Crystal  Space group  System  Theory  Remark  Result  measured
yttrium gold germanide (YAu2Ge2)  I4/mmm  -  DFT-PBEsol  -  volume per atom 19.4 Å3/atom  -
GaTeCl  P2_1/m  -  PET-OMat-S+D3(BJ) (machine-learned potential)  -  lowest optical-branch frequency at the BZ center (negative for an imaginary mode) 52.36 cm-1  -
CaAgCu intermetallic  P4/nmm  constrained to the CaMgCu lattice  DFT (r2SCAN)  -  electronic density of states near the Fermi level (within about 0.2 eV) 0.421 states/eV per atom; directionally averaged bare plasma frequency 4.330 eV; in-plane Drude plasma frequency 4.946 eV; c-axis Drude plasma frequency 2.707 eV; ρ0λ averaged over transport directions 19.50 10⁻¹⁶ Ω m²; ab-plane ρ × λ 15.35 10⁻¹⁶ Ω m²  -
Ti2Nb3 intermetallic  R-3m  -  SevenNet-0 (machine-learned potential)  -  bulk elastic modulus 142 GPa  -
cesium actinium telluride (CsAcTe2)  P6_3/mmc  -  r²SCAN+D4+SOC  -  average electron effective mass 0.51 m_e  -
MgLa2Y intermetallic  P4mm  -  MACE-MPA-0 (machine-learned potential)  -  volume per atom 32.6 Å3/atom  -
Ta2NbRu intermetallic  P4/mmm  (100) in-plane biaxial strain of -2.25%, no out-of-plane cell relaxation  hybrid DFT (HSE06)  -  electronic density of states near the Fermi level (within about 0.2 eV) 0.370 states/eV per atom; average electron speed at the Fermi level 7.072 10⁵ m/s; strain-induced change in total energy 30.11 meV/atom; mean biaxial stress (tension positive) -13.82 GPa  -
Y2HfO5  Cmcm  -  HSE06+BSE  -  n_BSE(589 nm) 1.970  -
BFCl2  Cmcm  at 1.5 GPa  optB88-vdW  -  calculated minimum vertical band gap 4.686 eV  -
SrBi2O4  C2/m  -1% uniaxial strain along [001]  PET-MAD-S 1.6+D3(BJ) (machine-learned potential)  -  volume per atom 18.0 Å3/atom  -
sodium potassium bromide (NaK2Br3)  I4/mmm  -  PET-MAD-S 1.6 (machine-learned potential)  -  volume per atom 32.9 Å3/atom  -
cobalt titanium oxide (CoTiO3)  R-3  -  SCAN+rVV10  -  highest spin moment of any atom 2.662 μ_B  ordered moment = 3.08 μB (for Co, at 1.5 K, by neutron diffraction, on a powder)
PtSn3S6Se2  P3m1  uniaxial strain ε = +1.2% along [11-20]  r²SCAN+D3(BJ)  without LO-TO splitting  ω_max(Γ) 356 cm-1  -
sodium nickel oxide (NaNiO2)  P2_1/c  -  PET-OMat-S (machine-learned potential)  without LO-TO splitting  ω_max(Γ) 550 cm-1  -
titanium iridium germanide (TiIrGe)  P-6m2  uniaxial strain ε = -0.75% along [0001]  PBEsol+DMFT  -  maximum dynamically screened moment of a d shell in the paramagnetic state 0.197 μ_B; highest instantaneous on-site magnetic moment of the d electrons 1.615 μ_B; ratio of the quasiparticle effective mass to the band mass 1.161  -
barium lanthanum zirconium oxide (Ba2LaZrO6)  C2/m  [010] axis strained by -2.4%, remaining dimensions unchanged  DFT (r2SCAN)  -  mean nearest-neighbor separation 2.230 Å; minimum distance from Zr to its nearest neighbors 2.084 Å; longest Zr–neighbour distance in the first coordination sphere 2.108 Å  -
TiZnIn2 intermetallic  P4/mmm  -  DFT (r2SCAN)  -  bulk resistivity at room temperature 10.4 uOhm cm  -
MnGaSi  I4/mmm  -  SevenNet-0 (machine-learned potential)  -  bulk elastic modulus 165 GPa  -
C40 TaSi2  P6_422  -  hybrid DFT (HSE06)  -  formation enthalpy -0.54 eV per atom  formation enthalpy = -27.9 kcal/mol (298 K)
gold aluminum sulfide (AuAlS2)  I-42d  -  DFT (r2SCAN)  -  hole effective mass mh* harmonically averaged over directions 0.765 m_e  -
Si2CGe  P-4m2  at 10 GPa  DFT (r2SCAN)  -  volume per atom 14.0 Å3/atom  -
ScZr4 intermetallic  I4/m  -  rev-vdW-DF2  -  volume per atom 22.7 Å3/atom  -
TaIrRhZn intermetallic  I-4m2  -  hybrid DFT (HSE06)  -  electronic density of states near the Fermi level (within about 0.2 eV) 0.226 states/eV per atom; average electron speed at the Fermi level 8.646 10⁵ m/s  -
barium phosphide (Ba2P)  I4_1/amd  -  DFT-PBEsol  -  calculated bandgap 0.00 eV  -